| Crystal | Space group | Case | Theory | Remark | Result | expt. |
|---|---|---|---|---|---|---|
| LaThTeBr₅ | Pm, No. 6 | - | rev-vdW-DF2 | - | formation energy -1.78 eV/atom | - |
| CoZrN | P4/nmm, No. 129 | - | r2SCAN meta-GGA | the magnetic order is undecided | net magnetic moment 0.00 μB/atom | - |
| Mg₂SeS | R3̄m, No. 166 | - | HSE06 hybrid DFT | - | calculated band gap 2.91 eV | - |
| Bi2Ge2Te3Se2 | P-3m1 | - | r2SCAN+D4 | - | density 7.02 g/cm³; energy above competing phases 56 meV/atom | - |
| Cu₂Co₂SnS₅ | C2, No. 5 | - | r2SCAN meta-GGA | - | volume 19.0 Å³/atom | - |
| perovskite LuGaO₃ | Pnma, No. 62 | - | a fit to the RPA's screening (on r2SCAN's bands) | - | inverse range of the screening 1.51 Å⁻¹ | - |
| Mg₂Ni₃O₈ | R3̄m, No. 166 | - | r2SCAN+U | - | formation energy -1.49 eV/atom | - |
| Mn₂Ir | Cmmm, No. 65 | - | r2SCAN meta-GGA | - | calculated band gap 0.00 eV | - |
| NaBiHf₂O₆ | Pc, No. 7 | - | r2SCAN meta-GGA | - | density 8.49 g/cm³; energy above competing phases 14 meV/atom; cohesive energy 6.18 eV/atom | - |
| Co₂NiPt | P4₂/mmc, No. 131 | - | r2SCAN meta-GGA | - | lead of parallel spins over the best other order 164 meV per magnetic atom | - |
| TiMo₂Mn₄Al | R3̄m, No. 166 | - | r2SCAN meta-GGA | - | largest atomic moment 1.24 μB; magnetisation 0.00 T; size of the spin polarisation at Fermi level 0.0 %; lead of parallel spins over the best other order -21.9 meV per magnetic atom | - |
| Cs2NiO3 | Cmc21 | - | r2SCAN+rVV10 | - | volume 21.9 Å³/atom | - |
| Ca3Ru6Ga2Ge4 | I4/mmm | - | r2SCAN meta-GGA | - | density 7.07 g/cm³; states at Fermi level 0.50 per eV per atom | - |
| Na₂FeAuF₆ | I4/mmm, No. 139 | - | r2SCAN+U | - | largest atomic moment 4.01 μB; magnetisation 0.00 T; lead of parallel spins over the best other order -22 meV per magnetic atom | - |
| Cu₄SnS₅ | I4̄, No. 82 | - | r2SCAN meta-GGA | - | calculated band gap 0.00 eV | - |
| Cs₂AgBi | Cmme, No. 67 | - | r2SCAN+rVV10 | - | net magnetic moment 0.00 μB/atom | - |
| potassium azide (KN₃) | C2/m, No. 12 | - | HSE06 hybrid DFT | - | calculated band gap 5.29 eV | - |
| BeMnAlO4 | P212121 | - | r2SCAN+U | - | shear modulus 115 GPa; Young's modulus 290 GPa | - |
| orthorhombic lutetium trifluoride | - | - | r2SCAN+D4 | - | density 8.04 g/cm³; energy above competing phases 56 meV/atom | density 8.3 g/cm³ (orthorhombic, 298 K) |
| InAl5Se8 | C2 | - | HSEsol | - | net magnetic moment 0.00 μB/atom | - |
| Mg₄Mn₅(AsO₄)₆ | I4̄, No. 82 | - | r2SCAN+U | - | calculated least direct gap 2.69 eV | - |
| Ag2SnTe3 | C2/m | - | r2SCAN+rVV10 | - | density 7.58 g/cm³; energy above competing phases 24 meV/atom; cohesive energy 3.02 eV/atom; states at Fermi level 0.54 per eV per atom | - |
| Cr₂BPS₆ | P2₁/m, No. 11 | - | DFT (PBE) | - | formation energy -0.60 eV/atom | - |
| KHgBi | I41md | - | DFT-LDA | - | volume 34.4 Å³/atom | - |
| Heusler Rh₂MnSn | Fm3̄m, No. 225 | - | DFT (PBE) | - | largest atomic moment 3.81 μB; magnetisation 0.90 T; size of the spin polarisation at Fermi level 25 %; lead of parallel spins over the best other order 57 meV per magnetic atom | saturation moment per atom 0.775 μB (L21, spontaneous magnetisation at 4.2 or 5 K) |
| LiCe2Cu2Si3 | Cmcm | - | r2SCAN meta-GGA | - | largest atomic moment 0.98 μB; magnetisation 0.00 T; size of the spin polarisation at Fermi level 0.0 %; lead of parallel spins over the best other order -21 meV per magnetic atom | - |
| Pt | Fm-3m | - | r2SCAN meta-GGA | - | volume 15.3 Å³/atom | volume 15.08 Å³/atom (diffraction) |
| Sc2Pt3In | P-3m1 | - | r2SCAN meta-GGA | - | formation energy -1.13 eV/atom | - |
| CoSc₂CrO₆ | R3, No. 146 | - | DFT (PBE) | - | formation energy -2.45 eV/atom | - |
| CsFeZnAs₂ | P4/nmm, No. 129 | - | r2SCAN meta-GGA | - | volume 25.1 Å³/atom | - |
| Ni8Zn3Ga3Sn2 | Pm-3m | no spin | r2SCAN meta-GGA | - | formation energy -0.22 eV/atom | - |
| BaLaLuBe2O6 | Cm | - | HSE06 hybrid DFT | - | calculated least direct gap 5.06 eV | - |